[DFT-LDA] LiAlGe (F-43m, No. 216): min. optical phonon freq. at Γ (imag. as negative) = 299.2 cm-1
[PET-OMat-S (machine-learned potential)] WFePtNi (P4mm): min. optical phonon freq. at Γ (imag. as negative) = 97.65 cm-1
[PET-OMAD-S+D3(BJ) (machine-learned potential)] Zn3Bi2S2Cl8 (C2/m, No. 12): min. optical phonon freq. at Γ (imag. as negative) = -52.34 cm-1
[GFN1-xTB (tight binding)] Al3InP4 (P-43m), +1% uniaxial strain along [001], other dimensions held: min. optical phonon freq. at Γ (imag. as negative) = 80.03 cm-1
[r2SCAN meta-GGA] PbSnSSe (Pmm2, No. 25), +3% shear deformation between [010] and [100]: min. optical phonon freq. at Γ (imag. as negative) = -40.55 cm-1
[SevenNet-l3i5 (machine-learned potential)] LiBiO3 (R-3, No. 148): min. optical phonon freq. at Γ (imag. as negative) = 81.64 cm-1
[DFT (PBEsol)] TiCo2Al (P4/mmm), -0.8% uniaxial strain along [001]: min. optical phonon freq. at Γ (imag. as negative) = 199.1 cm-1
[PBE+U] Mg2CdZnO4 (P3m1, No. 156), at p = 6 GPa: min. optical phonon freq. at Γ (imag. as negative) = 50.04 cm-1
[SevenNet-0 (machine-learned potential)] NbCo2Pt (P4/mmm, No. 123): min. optical phonon freq. at Γ (imag. as negative) = 59.76 cm-1
[DFT (PBEsol)] wurtzite AlSb, -3% (0001) biaxial strain: min. optical phonon freq. at Γ (imag. as negative) = 41.55 cm-1, mean electronic dielectric constant ε_∞ = 11.56, directionally averaged long-wavelength refractive index = 3.400 [measured: unstrained AlSb (F-43m): electronic permittivity 10.2 (optical dielectric constant); unstrained AlSb (zincblende, F-43m): refractive index 3.4 (at 785 nm)]
[DFT (PBE)] ScYN2 (C2/m, No. 12): min. optical phonon freq. at Γ (imag. as negative) = 91.64 cm-1
[DFT (PBE)] Ta2Nb3N5 (P-6m2), -0.75% biaxial strain in the (0001) plane: min. optical phonon freq. at Γ (imag. as negative) = 90.77 cm-1
[SevenNet-l3i5+D3(BJ) (machine-learned potential)] GeSSe (P3m1), -0.8% biaxial strain in the (0001) plane: min. optical phonon freq. at Γ (imag. as negative) = 132.6 cm-1
[r²SCAN+D4] Cd4SeS3 (P-43m, No. 215): min. optical phonon freq. at Γ (imag. as negative) = 47.67 cm-1, mean electronic dielectric constant ε_∞ = 5.752, directionally averaged long-wavelength refractive index = 2.398, birefringence (n_e − n_o) = 0.000 [measured: CdSe0.25S0.75 (alloy, P63mc): refractive index 2.32 (film, transmission)]
[PET-OMat-S (machine-learned potential)] Ca3Ag3P2Sb (P-6, No. 174): min. optical phonon freq. at Γ (imag. as negative) = 58.86 cm-1
[EAM (force field)] Co3Pt3Al2 (Fmmm) (remark: doubtful: it relaxed to a cell whose proportions differ from the given one's by over 8%): min. optical phonon freq. at Γ (imag. as negative) = 67.96 cm-1
[optB88-vdW] LiAg2 (P-3m1, No. 164): min. optical phonon freq. at Γ (imag. as negative) = 48.61 cm-1
[r²SCAN+rVV10] 2H-MoTe2, +2% (0001) biaxial strain: min. optical phonon freq. at Γ (imag. as negative) = 23.13 cm-1
[SevenNet-l3i5+D3(BJ) (machine-learned potential)] ScInAlN3 (Imm2): min. optical phonon freq. at Γ (imag. as negative) = -68.56 cm-1
[DFT (PBE)] Au4N3Br3 (C2): min. optical phonon freq. at Γ (imag. as negative) = -131.6 cm-1
[PET-OMat-S (machine-learned potential)] Mn2FePtNi4 (Pmm2, No. 25): min. optical phonon freq. at Γ (imag. as negative) = 115.2 cm-1
[Stillinger-Weber (force field)] 4H-ZnS: min. optical phonon freq. at Γ (imag. as negative) = 56.85 cm-1
[DFT (PBE)] Sc2ZrN2S2 (P-6m2): min. optical phonon freq. at Γ (imag. as negative) = -125.7 cm-1
[DFT (PBE)] Zn2SSe (P3m1, No. 156), +1.5% strain applied along the [11-20] axis: min. optical phonon freq. at Γ (imag. as negative) = 61.15 cm-1
[r2SCAN meta-GGA] KCdI3 (Pm-3m): min. optical phonon freq. at Γ (imag. as negative) = -33.83 cm-1
[PET-OMat-S (machine-learned potential)] CrTiS4 (Cmmm): min. optical phonon freq. at Γ (imag. as negative) = 44.25 cm-1
[DFT (PBEsol)] HfNbN2 (P-6m2, No. 187): min. optical phonon freq. at Γ (imag. as negative) = 140.8 cm-1
[PET-OMat-S (machine-learned potential)] CuCoAl2 (P4/mmm, No. 123): min. optical phonon freq. at Γ (imag. as negative) = 148.6 cm-1
[PET-OMat-S (machine-learned potential)] tetragonal SrTiO3 (I4/mcm, No. 140), -1% strain applied along the [001] axis: min. optical phonon freq. at Γ (imag. as negative) = -140.5 cm-1
[r2SCAN meta-GGA] Li2PdS2 (Immm, No. 71): min. optical phonon freq. at Γ (imag. as negative) = 87.78 cm-1
[DFT (PBEsol)] Cd2PI (P3m1, No. 156), +2% strain applied along the [11-20] axis: min. optical phonon freq. at Γ (imag. as negative) = 30.84 cm-1
[DFT (PBEsol)] epsilon-HfH2 (I4/mmm) (remark: doubtful): min. optical phonon freq. at Γ (imag. as negative) = 1078 cm-1